Simulation summary

## CaRh4As2 (No. 136)
r²SCAN results
average volume per atom: 16.2 Å³/atom

## La3RuSi2 (Pnma)
r²SCAN results
average volume per atom: 26.0 Å³/atom

## ZrTiZn2 (No. 123)
r²SCAN results
average volume per atom: 16.7 Å³/atom

## orthorhombic BaSi2
r²SCAN results
average volume per atom: 29.5 Å³/atom
lab value: volume 29.03 Å³/atom (diffraction)

## SrSnN2 (No. 122)
r²SCAN results
average volume per atom: 17.0 Å³/atom

## LaPdSbO6 (No. 163)
r²SCAN results
average volume per atom: 13.8 Å³/atom

## ScCo5Al4 (P4/mmm)
r²SCAN results
average volume per atom: 12.2 Å³/atom

## TaV3Ga2C2 (P3m1)
r²SCAN results
average volume per atom: 12.4 Å³/atom

## YPt2Zn5 (Immm)
r²SCAN results
average volume per atom: 17.1 Å³/atom

## Cu2FeCl6 (No. 46)
r2SCAN+U+rVV10 results
average volume per atom: 23.9 Å³/atom

## Sr6RhGa (No. 38)
r²SCAN results
average volume per atom: 42.9 Å³/atom

## La2ZnMnO6 (R-3)
r2SCAN+U results
average volume per atom: 11.8 Å³/atom

## Pd14AgZn (No. 38)
r²SCAN results
average volume per atom: 15.0 Å³/atom

## InAl (P21/m)
r²SCAN results
average volume per atom: 21.2 Å³/atom

## Sr2GaGeSe5 (No. 36)
r2SCAN+rVV10 results
average volume per atom: 25.5 Å³/atom

## Mg6Bi2PN (Fm-3m)
r²SCAN results
average volume per atom: 19.9 Å³/atom